Simulation summary

* Rb2PdAu2 intermetallic [#64], (010) slab, slab: large: RPBE (remark: relaxed again to a b axis 7% longer than its try's) DFT-RPBE adsorption energy E_ads of H 0.10 eV, *CO adsorption energy ΔE from RPBE -0.84 eV, energy of adsorption of H minus that of CO using the Hammer–Hansen–Nørskov revised PBE (RPBE) functional 0.93 eV
* iron platinum silicide (Fe2Pt4Si) [#123]: r²SCAN shear modulus G 91 GPa, elastic modulus (E) 239 GPa
* Ge1 Sr5 Te3(001) [#63]: r2SCAN+rVV10 γ_surf 0.70 J/m^2
* hafnium zirconium oxide (HfZr2O6) [#29]: r²SCAN mean atomic volume 11.3 Å³/atom
* HgCd2 intermetallic [#164]: r2SCAN+rVV10 net magnetization 0.00 Bohr magnetons per atom
* sodium tin phosphide (NaSnP) [#166]: r2SCAN+rVV10 formation enthalpy -0.27 eV per atom
* P2Te3 [P21/c], interstitial H: r2SCAN+rVV10, against HSE06's band edges donor energy level below the bottom of the conduction band 0.70 eV, acceptor CTL w.r.t. VBM 0.81 eV, deepest defect transition level, from the nearer of the VBM and CBM 0.70 eV, E_f(H_i⁺, EF = E_VBM) 0.37 eV
* aluminum selenide (Al2Se3) [#9]: r2SCAN+rVV10 formation enthalpy -0.99 eV per atom; vs measured: formation enthalpy = -569 kJ/mol (298 K, thermochemical tables)
* Co2 Cu1 Ge1 Hf1 In1 Sn1 Ta2(11-21) [#156], no spin: r²SCAN (remark: may be polar) γ_surf 2.19 J/m^2
* TaNbIr [Cmm2]: r²SCAN formation enthalpy -0.57 eV per atom
* titanium nitride (Ti12N) [#162]: r²SCAN mean atomic volume 16.3 Å³/atom
* Ca2 Cs1 Hf1 Nb2 O10 Rb1 [#4]: r²SCAN mean atomic volume 14.7 Å³/atom
* scandium tungsten nitride (ScWN3) [#161]: r²SCAN net magnetization 0.00 Bohr magnetons per atom
* calcium vanadium oxide (CaVO2) [#141], neutral vanadium monovacancy, V-rich: r2SCAN+U E_form 1.09 eV
* lanthanum cerium oxide (La2Ce4O11) [#14]: r²SCAN mean atomic volume 15.0 Å³/atom
* dysprosium oxide (Dy2O3) [#62]: r²SCAN mean atomic volume 12.7 Å³/atom; vs measured: Dy2O3 (Ia-3): volume = 15.01 Å³/atom (diffraction)
* RbTi3TaSi6As2 [Amm2]: r²SCAN formation enthalpy -0.57 eV per atom
* Ba2InAlO5 [I4/mmm]: HSE06 net magnetization 0.00 Bohr magnetons per atom
* silver magnesium indium sulfide (AgMg2InS4) [#121]: r2SCAN+rVV10 calculated Eg 2.20 eV
* mercury molybdenum telluride (HgMo2Te4) [#164]: HSEsol net magnetization 0.00 Bohr magnetons per atom
* thorium palladium silicide (ThPd2Si2) [#139]: r²SCAN mean atomic volume 17.9 Å³/atom
* calcium bismuth oxide (Ca4BiO6) [#146]: DD-RSH-CAM with spin-orbit coupling calculated minimum direct energy gap less the fundamental gap with the dielectric-dependent range-separated hybrid DD-RSH-CAM 0.34 eV
* Be1 Ca1 S6 Si2 [#140]: HSE06 calculated direct band gap 3.95 eV
* As1 B1 Ge22 Ni20 Pt4(001) [#1], no spin: r²SCAN γ_surf 1.17 J/m^2
* Cr3Fe intermetallic [#123]: r²SCAN ρ 7.10 g/cm^3, formation energy ΔEcp relative to the most competing phases 241 meV/atom, cohesive energy Ec 3.54 eV per atom, electronic density of states at the Fermi level N(EF) 0.28 per eV per atom
* pyrochlore Ca2Nb2O7(331): r²SCAN (remark: may be polar) γ_surf 1.36 J/m^2
* lutetium gold antimonide (Lu3Au3Sb4) [#220]: r²SCAN shear modulus G 41 GPa, elastic modulus (E) 108 GPa
* MnCo2Ga3 intermetallic [#164]: r²SCAN maximum local moment m_max 3.39 μB, μ0M 0.77 T, absolute value of the spin polarization at EF 9 %, ferromagnetic stabilization energy relative to the lowest competing magnetic order 18.4 meV per magnetic atom
* CsLi2Sb [R-3m]: r2SCAN+rVV10 shear modulus G 7 GPa, elastic modulus (E) 17 GPa
* hafnium titanium oxide (HfTiO4) [#13], (11-1) slab: r²SCAN ionization potential 7.41 eV
* Ba4ScHfTa2O12 [R-3m], neutral O vacancy: r²SCAN ΔM_tot per vacancy 0.00 μB
* potassium copper telluride (KCuTe) [#194], light: sun, lifetime: 1, gap: HSE06, bands: semilocal: HSE06, with r2SCAN's spin-orbit correction calculated band-gap energy (Eg) in the PV cell 1.63 eV